{"compound": "Al3Ga2P2As3", "space_group": "Cm", "method": "SevenNet-0 (machine-learned potential)", "mean atomic volume [Å³ per atom]": 22.4}
{"compound": "PuSi", "space_group": "Fm-3m", "method": "HISS", "remark": "not the ground state", "mean atomic volume [Å³ per atom]": 26.1, "experiment": "PuSi (Pnma): volume 21.85 Å³/atom (diffraction)"}
{"compound": "NbRuFeIn", "space_group": "F-43m", "method": "DFT (PBEsol)", "mean atomic volume [Å³ per atom]": 14.9}
{"compound": "K2Se5", "space_group": "C2/m", "method": "MACE-MPA-0 (machine-learned potential)", "mean atomic volume [Å³ per atom]": 30.8}
{"compound": "CuPtNi2Al2", "space_group": "Amm2", "system": "+1.6% uniaxial strain along [001]", "method": "DFT (PBEsol)", "mean atomic volume [Å³ per atom]": 12.4}
{"compound": "HfZrTi2O8", "space_group": "P422", "method": "DFT (PBEsol)", "mean atomic volume [Å³ per atom]": 10.3}
{"compound": "Mn2Fe3Pt3", "space_group": "R3m", "method": "r2SCAN meta-GGA", "mean atomic volume [Å³ per atom]": 14.1}
{"compound": "anatase TiO2", "system": "-2% biaxial strain in the (001) plane", "method": "DFT (PBEsol)", "mean atomic volume [Å³ per atom]": 11.3, "experiment": "unstrained TiO2 (I41/amd): volume 11.37 Å³/atom (298 K, diffraction)"}
{"compound": "C8H8BrNSe2", "space_group": "P2_1", "method": "r²SCAN+D3(BJ)", "mean atomic volume [Å³ per atom]": 12.7}
{"compound": "In2O3", "space_group": "C2/m", "method": "r2SCAN meta-GGA", "mean atomic volume [Å³ per atom]": 13.3, "experiment": "In2O3 (R-3c): volume 12.61 Å³/atom (diffraction)"}
{"compound": "VS", "space_group": "Cmcm", "method": "DFT (PBEsol)", "mean atomic volume [Å³ per atom]": 12.8, "experiment": "VS (P63/mmc): volume 14.21 Å³/atom (diffraction)"}
{"compound": "ordered GaAs0.2Sb0.8", "space_group": "I-4", "method": "DFT-LDA", "mean atomic volume [Å³ per atom]": 26.9}
{"compound": "WIr2Co", "space_group": "Cmcm", "method": "MACE-MPA-0 (machine-learned potential)", "mean atomic volume [Å³ per atom]": 13.8}
{"compound": "TaAs2", "space_group": "C2/m", "system": "-1.5% uniaxial strain along [010]", "method": "r2SCAN meta-GGA", "mean atomic volume [Å³ per atom]": 17.9}
{"compound": "AgCd5", "space_group": "I4/mcm", "method": "HSE06 hybrid DFT", "mean atomic volume [Å³ per atom]": 22.5}
{"compound": "Pd6AlSb", "space_group": "Amm2", "method": "r2SCAN meta-GGA", "mean atomic volume [Å³ per atom]": 15.3}